Calculated properties

| Formula | Symmetry | Case | Theory | Remark | Result | lab value |
|---|---|---|---|---|---|---|
| ordered In₀.₃₇₅Ga₀.₆₂₅Sb | Pm, No. 6 | neutral V(Ga) (site 3 of 5), relative to the pure elements, supercell of 32 atoms | r2SCAN meta-GGA | doubtful: it includes the strain energy of another functional's geometry | ΔEf 2.56 eV | - |
| ZnCdSeTe | Cm, No. 8 | - | PET-MAD-S 1.6 (machine-learned potential) | - | formation energy from the elements -0.66 eV atom⁻¹ | - |
| NiZnS₄ | P2₁/c, No. 14 | - | MACE-MPA-0 (machine-learned potential) | - | B0 78 GPa | - |
| ordered Zr₀.₂₅Ti₀.₇₅O₂ | I-42m, No. 121 | - | MACE-MPA-0 (machine-learned potential) | doubtful: the cell and its end members may not have kept one structure | ZrO₂–TiO₂ mixing energy (P42/nmc endmembers as reference) -3.606 meV/atom | - |
| PtAu | R-3m | - | LDA (VWN) | - | DOS near EF (about ±0.2 eV) 0.614 states/eV per atom; mean carrier speed at the Fermi energy 6.157 10⁵ m/s | - |
| Al₂NP | P3m1, No. 156 | neutral V(P), 36-atom supercell, -2% in-plane biaxial strain, (0001)-oriented in the ordered crystal's frame, pure-element reservoirs | DFT (PBEsol) | - | ΔEf 0.63 eV | - |
| tantalum tetratelluride (TaTe₄) | P4/mcc, No. 124 | - | PET-OMat-S (machine-learned potential) | - | cell volume per atom 30.0 Å³ per atom | TaTe4 (P4cc): volume 28.89 Å³/atom (diffraction) |
| orthorhombic tridymite (silicon(IV) oxide) | C222₁, No. 20 | (110)-oriented surface, film thickness 4.4 Å | DFT-LDA | doubtful: it includes the strain energy of another functional's geometry | specific surface energy 0.66 J m-2 | SiO2 (amorphous, fused silica): mean surface energy 0.3 J/m² (approximate, solid-vapour) |